Simulation summary

| Compound | Space group | System | Method | Result | measured |
|---|---|---|---|---|---|
| monoclinic potassium tetratitanate (K₂Ti₄O₉) | C2/m, #12 | -1.2% uniaxial strain along [010] | HSE06 hybrid DFT | lattice parameter a 18.62 Å; cell length b 3.720 Å; cell parameter along the c axis 12.05 Å; ρ_calc 3.440 g/cc; average nearest-neighbour interatomic distance 1.933 Å; smallest first-neighbour distance of potassium 2.684 Å | K2Ti4O9 (C2/m): a = 18.25, b = 3.79, c = 12.01 Å (on the paper's own axes) |
| orthorhombic lanthanum orthotantalate (LaTaO₄) | Cmc2₁, #36 | -1.5% uniaxial strain along [100] | r2SCAN meta-GGA | lattice parameter a 3.896 Å; cell length b 14.75 Å; cell parameter along the c axis 5.699 Å; ρ_calc 7.783 g/cc; average nearest-neighbour interatomic distance 2.021 Å; smallest first-neighbour distance of tantalum 1.898 Å | LaTaO4 (Cmc21): a = 3.948, b = 14.688, c = 5.679 Å (diffraction, on the paper's own axes) |
| monoclinic Cd₅HgS₃Te₃ | Cm, #8 | - | HSE06 hybrid DFT | lattice parameter a 16.30 Å; cell length b 4.413 Å; cell parameter along the c axis 10.47 Å; ρ_calc 5.684 g/cc; average nearest-neighbour interatomic distance 2.631 Å; ∠(a, c) of the conventional cell 105.6 degrees | - |
| trigonal Ca₂PbCl₆ | P-31m, #162 | +0.75% biaxial strain in the (0001) plane | HSE06+D3 | lattice parameter a 7.314 Å; cell parameter along the c axis 5.847 Å; ρ_calc 3.066 g/cc; average nearest-neighbour interatomic distance 2.781 Å; smallest first-neighbour distance of calcium 2.766 Å; maximum distance from Ca to its first-shell neighbors 2.766 Å | - |